Compound, Space group, Method, Remark, Result, expt.
InAgSTe, "I2_12_12_1, no. 24", r2SCAN, -, min. optical phonon freq. at Γ (imag. as negative) 17.11 1/cm, -
La2PbSnO6, R-3, PET-MAD-S 1.6 (machine-learned potential), -, cell volume per atom 16.0 A^3/atom, -
AgLaSrS3, "C2/m, no. 12", PBEsol+D3(BJ), -, hole effective mass mh* harmonically averaged over directions 0.476 m₀, -
FeCo2Pd, P4mm, EAM (force field), -, min. optical phonon freq. at Γ (imag. as negative) 122.4 1/cm, -
LaGe2NbO8, "I-4m2, no. 119", PBEsol, -, "min. optical phonon freq. at Γ (imag. as negative) 47.60 1/cm; ⟨ε∞⟩ 4.935; lattice thermal conductivity at 300 K, averaged over x, y and z 2.832 W/(m·K); 300 K lattice thermal conductivity (LTC) transverse to the c axis 2.716 W/(m·K); κph ∥ c at 300 K 3.064 W/(m·K); Tr(κL)/3 at 300 K with zero isotopic mass variance 2.836 W/(m·K)", -
CuLaTe2, "Pmma, no. 51", r2SCAN, without LO-TO splitting, highest Γ-point phonon frequency 257 1/cm, -
CdPdSr, "P-6m2, no. 187", vdW-DF3-opt1, -, calculated band gap 0.00 eV, -
La2Cr2O3Te2, I4/mmm, PBEsol, not the ground state; without LO-TO splitting, highest Γ-point phonon frequency 424 1/cm, -
Cu2ScLa, "P4/mmm, no. 123", HSE06, -, min. optical phonon freq. at Γ (imag. as negative) 74.26 1/cm, -
AgRu2, I4/mcm, LDA, -, electronic density of states near the Fermi level (within about 0.2 eV) 1.183 states/eV per atom, -
Heusler InNi2Ti, -, r²SCAN+rVV10, -, electronic density of states near the Fermi level (within about 0.2 eV) 0.820 states/eV per atom; average Fermi velocity 2.973 10⁵ m/s, -
BeHg2CdTe4, "I-4, no. 82", PBEsol, -, hole effective mass mh* harmonically averaged over directions 0.107 m₀; polycrystalline shear modulus in the Voigt-Reuss-Hill approximation 18.32 GPa; Young's modulus E in the Hill approximation 48.50 GPa; single-crystal elastic constant C11 61.11 GPa; single-crystal elastic constant C12 37.96 GPa, -
InRh2Ta2, "I4/mmm, no. 139", PBEsol, -, cell volume per atom 16.6 A^3/atom, -
Sn5Si7, "Cm, no. 8", LDA, -, cell volume per atom 26.2 A^3/atom, -
GeSi4, I-4m2, GW (G₀W₀@r²SCAN), -, calculated band gap 1.14 eV, "Si0.8Ge0.2 (alloy, amorphous): optical gap 1.62 eV (film, hydrogenated (a-Si1-xGex:H), glow discharge)"
CsCl-type KH, -, SevenNet-l3i5+D3(BJ) (machine-learned potential), -, cell volume per atom 19.7 A^3/atom, KH (Fm-3m): volume 23.15 Å³/atom (diffraction)